First-principles data

Li8Sn11OsBr32 in C2/m, No. 12 / HSEsol / net magnetic moment: 0.0 μB/atom
ordered Mg0.6Cd0.4S in I-4m2, No. 119 / r²SCAN / net magnetic moment: 0.0 μB/atom
ordered Hg0.5Zn0.5Te in P-4m2, No. 115 / r2SCAN+rVV10 / net magnetic moment: 0.0 μB/atom
Zr5RuSb3 in P63/mcm, No. 193 / r²SCAN / net magnetic moment: 0.0 μB/atom
Mg21V2O24 in P2/m, No. 10 / r2SCAN+U / net magnetic moment: 0.0 μB/atom
CsRbSc2O4 in P-6m2 / r2SCAN+rVV10 / net magnetic moment: 0.0 μB/atom
CoNi3 in R-3m, No. 166 / r²SCAN / net magnetic moment: 1.0 μB/atom; vs observed: CoNi3 (alloy, Fm-3m): saturation moment per atom = 0.9625 μB (magnetic induction)
RbZn2VMoO8 in P21/c / r2SCAN+U / net magnetic moment: 0.0 μB/atom
W15Tc in Pm-3m, No. 221 / r²SCAN / net magnetic moment: 0.0 μB/atom
Ca5Y4Ge10 in Amm2 / r²SCAN / net magnetic moment: 0.0 μB/atom
inverse trirutile Cr2WO6 / r²SCAN / net magnetic moment: 0.0 μB/atom
LuTiO3 in R-3, No. 148 / r²SCAN (remark: the magnetic order is undecided) / net magnetic moment: 0.2 μB/atom
Zr3Ru3SiP2 in P-62m / r²SCAN / net magnetic moment: 0.0 μB/atom
Cs3HfIBr6 in P4/mbm, No. 127 / r2SCAN+rVV10 / net magnetic moment: 0.0 μB/atom
chalcopyrite AgInSe2 / HSE06+D3 / net magnetic moment: 0.0 μB/atom
RhZnAl2 in Cmme, No. 67 / r²SCAN / net magnetic moment: 0.0 μB/atom